Calculated properties

According to DFT-PBE, Al2GaP3 (P3m1) (remark: without LO-TO splitting) has a top zone-centre optical mode of 433 cm-1.
At the MACE-MPA-0 (machine-learned potential) level, Hf3P2S3 (P-62m) (remark: without LO-TO splitting) shows a top zone-centre optical mode of 366 cm-1.
At the RPBE level, Na2O (Pn-3m) (remark: without LO-TO splitting) shows a top zone-centre optical mode of 399 cm-1.
According to DFT-PBE, NiPdZn2 (P4/mmm) (remark: without LO-TO splitting) has a top zone-centre optical mode of 215 cm-1.
According to EAM (force field), Co4Fe3Pt (P4/mmm) (remark: without LO-TO splitting) has a top zone-centre optical mode of 328 cm-1.
According to PET-OMAD-S (machine-learned potential), Cl7Ga4 (R-3m) (remark: without LO-TO splitting) has a top zone-centre optical mode of 378 cm-1.
According to PET-OMat-S (machine-learned potential), C2N3Ta5 (R-3m) (remark: without LO-TO splitting) has a top zone-centre optical mode of 677 cm-1.
According to DFT (LDA), BNbO4 (I41/amd) (remark: without LO-TO splitting) has a top zone-centre optical mode of 1011 cm-1.
At the DFT (LDA) level, CuAu-I-type GaSb0.5As0.5 (applied [110]–[001] shear of +1.12%) (remark: without LO-TO splitting) shows a top zone-centre optical mode of 246 cm-1.
According to DFT-PBE, 4H-Ge (under biaxial strain of +2.25% in the (0001) plane, other dimensions fixed) (remark: without LO-TO splitting) has a top zone-centre optical mode of 274 cm-1. As measured, unstrained Ge (diamond cubic, Fd-3m) has a highest zone-centre phonon of 300.5 cm⁻¹ (300 K, micro-Raman spectroscopy).
According to DFT (LDA), BN (P-6m2) ((0001) in-plane biaxial strain of -1.6%) (remark: without LO-TO splitting) has a top zone-centre optical mode of 1488 cm-1. As measured, unstrained BN (hexagonal, AA' stacking, P63/mmc) has a highest zone-centre phonon of 1367 cm⁻¹ (infrared spectroscopy).
According to DFT (LDA), ordered InSb0.75P0.25 (P-43m) (remark: without LO-TO splitting) has a top zone-centre optical mode of 284 cm-1.
According to SevenNet-l3i5 (machine-learned potential), NbO10PSb2 (Pm) (remark: without LO-TO splitting) has a top zone-centre optical mode of 954 cm-1.
According to RPBE, alpha-LiAlO2 (R-3m) (-1.5% uniaxial strain along [0001]) (remark: without LO-TO splitting) has a top zone-centre optical mode of 697 cm-1.
At the rVV10 level, BiBrSe (Pnma) (in the unit cell of BiSBr) (remark: without LO-TO splitting) shows a top zone-centre optical mode of 184 cm-1. As measured, BiBrSe (Pnma) has a highest zone-centre phonon of 180 cm⁻¹ (film, Raman).
At the RPBE level, BV (Fm-3m) (remark: without LO-TO splitting) shows a top zone-centre optical mode of 620 cm-1.
At the PET-OMAD-S (machine-learned potential) level, B2Ga3P5 (R3m) (remark: without LO-TO splitting) shows a top zone-centre optical mode of 713 cm-1.
According to DFT-PBE, GaAlN2 (R3m) (+3% biaxial strain in the (0001) plane, other dimensions held) (remark: without LO-TO splitting) has a top zone-centre optical mode of 659 cm-1.
According to PET-OMAD-S (machine-learned potential), InGa3Al2P6 (Cm) (remark: without LO-TO splitting) has a top zone-centre optical mode of 432 cm-1.
According to PET-OMat-S (machine-learned potential), Ag2GeNiO4 (Pmm2) (remark: doubtful: it relaxed to a cell whose proportions differ from the given one's by over 8%; without LO-TO splitting) has a top zone-centre optical mode of 631 cm-1.
According to MACE-MPA-0 (machine-learned potential), Al2BaO6Sn (R32) (remark: without LO-TO splitting) has a top zone-centre optical mode of 722 cm-1.
According to DFT-PBEsol, AgI3Na2 (P-3m1) (remark: without LO-TO splitting) has a top zone-centre optical mode of 179 cm-1.
At the PET-OMAD-S (machine-learned potential) level, CuRbTe (P4/nmm) (under biaxial strain of +1% in the (001) plane, other dimensions fixed) (remark: without LO-TO splitting) shows a top zone-centre optical mode of 130 cm-1.
According to PET-MAD-S 1.6 (machine-learned potential), Ta3VO10 (Pm) (-1.5% biaxial strain in the (100) plane) (remark: without LO-TO splitting) has a top zone-centre optical mode of 1025 cm-1.
At the PET-OMat-S (machine-learned potential) level, corundum-type Ga2O3 ((0001) in-plane biaxial strain of -2%) (remark: without LO-TO splitting) shows a top zone-centre optical mode of 663 cm-1. In the lab, Ga2O3 (corundum, R-3c) shows a highest zone-centre phonon of 686.7 cm⁻¹ (film, Raman scattering).
At the CHGNet 0.3.0 (machine-learned potential) level, SnSiO4 (Cmmm) (+3% biaxial strain in the (001) plane) (remark: without LO-TO splitting) shows a top zone-centre optical mode of 770 cm-1.
According to DFT-PBEsol, ferroelectric LiNbO3 (R3c) (under biaxial strain of -1.5% in the (10-10) plane, other dimensions fixed) (remark: without LO-TO splitting) has a top zone-centre optical mode of 889 cm-1. In the lab, unstrained LiNbO3 (R-3) shows a highest zone-centre phonon of 738 cm⁻¹ (powder, Raman scattering).
At the MACE-MPA-0 (machine-learned potential) level, B2 MgLa (Pm-3m) (remark: without LO-TO splitting) shows a top zone-centre optical mode of 199 cm-1.
According to MACE-MPA-0 (machine-learned potential), InO3Y (P3m1) (remark: without LO-TO splitting) has a top zone-centre optical mode of 478 cm-1. As measured, InO3Y (P63cm) has a highest zone-centre phonon of 611 cm⁻¹ (powder, 295 K, Raman).
According to DFT-PBEsol, delta-NW (+0.5% [1-100] uniaxial strain) (remark: without LO-TO splitting) has a top zone-centre optical mode of 484 cm-1.
According to PET-MAD-S 1.6+D3(BJ) (machine-learned potential), SSeW (P-3m1) (+2.4% [1-100] uniaxial strain, lateral dimensions fixed) (remark: without LO-TO splitting) has a top zone-centre optical mode of 412 cm-1. Measurements on SSeW (P3m1) find a highest zone-centre phonon of 422 cm⁻¹ (film, 1 layer, 10 K, Raman).
At the MACE-MPA-0 (machine-learned potential) level, ordered CdS0.5Se0.5 (P3m1) ((11-20) in-plane biaxial strain of +3%) (remark: without LO-TO splitting) shows a top zone-centre optical mode of 225 cm-1.